Computed values

1. InAlAsSb(11-20) [P3m1, trigonal], 8.6 Å film: PET-OMAD-S (machine-learned potential) surface energy σ 0.50 J/m2
2. Ti₃CN₂ [P-3m1, trigonal]: GGA-PBEsol unit-cell parameter a 2.995 Å, lattice constant c 7.332 Å, crystallographic density Dx 5.354 g/cc, average nearest-neighbour interatomic distance 2.109 Å, minimum interatomic distance 2.103 Å
3. lithium bismuthate [R-3, rhombohedral], neutral interstitial lithium (Liᵢ), 40-atom cell, from the pure elements: r2SCAN+rVV10 formation enthalpy -2.51 eV
4. ZrTiC₂ [R-3m, rhombohedral], neutral titanium antisite on the zirconium site (Ti_Zr), 28-atom cell, from the pure elements: PET-OMAD-S (machine-learned potential) formation enthalpy 0.14 eV
5. WSSe [P-3m1, trigonal], two-dimensional crystal, 1 layer: DFT-LDA (remark: doubtful) ionisation energy 6.03 eV
6. Na₂BaNBr [P4/mmm, tetragonal], substitutional cadmium impurity at the sodium site (Cd_Na), 25% Cd: PBE+D3 electronic DOS in a window of about ±0.4 eV centered on the Fermi energy 0.193 states/eV per atom
7. AlB2-type chromium diboride(11-20), 5.9 Å film: r²SCAN electronic DOS in a window of about ±0.2 eV centered on the Fermi energy 0.287 states/eV per atom, degree of spin polarisation around EF -27.65 %, largest single-site spin moment (m_max) 0.973 Bohr magnetons
8. PbSnO₂(11-20) [R3m, rhombohedral], 5.7 Å film: PET-OMAD-S (machine-learned potential) surface energy σ 0.11 J/m2
9. TaNbAl₆(010) [C2/m, monoclinic], 9.6 Å film: GGA-PBEsol surface energy σ 2.17 J/m2
10. SiGe(0001) [P-6m2, hexagonal], 12.9 Å film, hydrogen-capped: SCAN EA 3.66 eV
11. zinc-blende niobium(III) nitride(110) [F-43m, cubic], 16.8 Å film: GGA-PBE E_vac − EF 4.09 eV [experimental value: NbN (phase not stated): work function = 3.92 eV]
12. covellite CuS [P63/mmc], Sb substituting for Cu (3-fold site), 5.56% Sb: r²SCAN (remark: doubtful: the cell's symmetry or starting geometry may have kept it from a lower structure) electronic DOS in a window of about ±0.4 eV centered on the Fermi energy 0.311 states/eV per atom
13. Ga₆As₂PSb₃ [P31m, trigonal]: PBE+D3(BJ) (remark: doubtful: it includes the strain energy of another functional's geometry) formation energy from the elements -0.17 eV per atom
14. lithium hexafluorohafnate(10-10) [P-31m, trigonal], 17.2 Å film: HSE06@PBE calculated band gap 9.74 eV
15. corundum-type In2O3 [R-3c], (0001) surface, 4.8 Å film: GGA-PBE EA 4.41 eV [experimental value: In2O3 (Ia-3): electron affinity = 4.5 eV]
16. HfWO4 [P4/mmm], neutral O vacancy, 24-atom cell: GGA-PBE electronic DOS in a window of about ±0.4 eV centered on the Fermi energy 0.377 states/eV per atom
17. Ga₂TeSe [P3m1, trigonal]: HSE06@PBE calculated band gap 0.77 eV [experimental value: GaTe0.5Se0.5 (alloy, monoclinic, C2/m): band gap = 1.8 eV (nanostructure, photoluminescence)]
18. rock-salt hafnium(III) nitride(001), 9.0 Å film: r²SCAN electronic DOS in a window of about ±0.2 eV centered on the Fermi energy 0.445 states/eV per atom
19. 8H-zinc(II) sulfide, substitutional selenium impurity at the sulfur site (Se_S) (site 1 of 4), 1 in 24: GGA-PBE substitution energy 0.26 eV
20. CuCrAsBr [R3m]: GGA-PBE net magnetic moment μ 0.75 μB per atom
21. CaMgS2 [R-3m], (10-10) surface, 6.7 Å film: HSEsol calculated band gap 2.69 eV
22. GaAl₄P₅ [R3m, rhombohedral]: GGA-PBE harmonic mean of the directional hole effective masses 0.318 m₀
23. Cd₂Sn₂SSe₃ [R3m, rhombohedral], neutral interstitial cadmium (Cdᵢ), 32-atom cell, from the pure elements: RPBE (remark: doubtful: it includes the strain energy of another functional's geometry) formation enthalpy 3.88 eV
24. Hf₂GeSiO₈ [I-4, tetragonal]: MACE-MPA-0 (machine-learned potential) isotropic shear modulus μ (Hill approximation) 96.47 GPa, isotropic Young's modulus in the Voigt–Reuss–Hill (VRH) scheme 252.9 GPa, second-order elastic constant C11 411.3 GPa, second-order elastic constant C12 168.2 GPa, second-order elastic constant C13 140.1 GPa, second-order elastic constant C33 311.9 GPa
25. PdAu₃, (111)-oriented film, about 9 Å thick, with Cd for the outermost Au: LDA (VWN) (remark: doubtful) electronic DOS in a window of about ±0.2 eV centered on the Fermi energy 0.401 states/eV per atom
26. C16 Zr₂Fe, neutral interstitial zirconium (Zrᵢ), 24-atom cell: r²SCAN max. displacement of host atoms 0.390 Å
27. Sc₅In₂N₇ [Immm, orthorhombic], substitutional mercury impurity at the indium site (Hg_In), 1 in 4: GGA-PBEsol (remark: doubtful) net μ_spin per cell 0.495 Bohr magnetons, largest single-site spin moment (m_max) 0.053 Bohr magnetons
28. B₂AsSb(11-20) [P3m1, trigonal], 5.3 Å film: GGA-PBEsol calculated band gap 0.00 eV
29. WMo₂Si₆ [C222, orthorhombic], neutral tungsten vacancy defect (Vac_W), 36-atom cell: GGA-PBEsol average outward movement of the atoms coordinating the defect site -0.078 Å, max. displacement of host atoms 0.129 Å
30. RuFe₂Ni(110) [P4/mmm, tetragonal], 4.2 Å film: AM05 electronic DOS in a window of about ±0.2 eV centered on the Fermi energy 1.673 states/eV per atom, degree of spin polarisation around EF 0.21 %, largest single-site spin moment (m_max) 2.995 Bohr magnetons
31. MgZn3S4 [P-43m]: GGA-PBEsol calculated band gap 2.29 eV [experimental value: Zn0.75Mg0.25S (alloy, P63mc): band gap = 3.95 eV (film, 300 K, optical transmission)]
32. GeSb2Te4 [R3m], sheet, 2 layers: optB88-vdW (remark: doubtful) ionisation energy 5.23 eV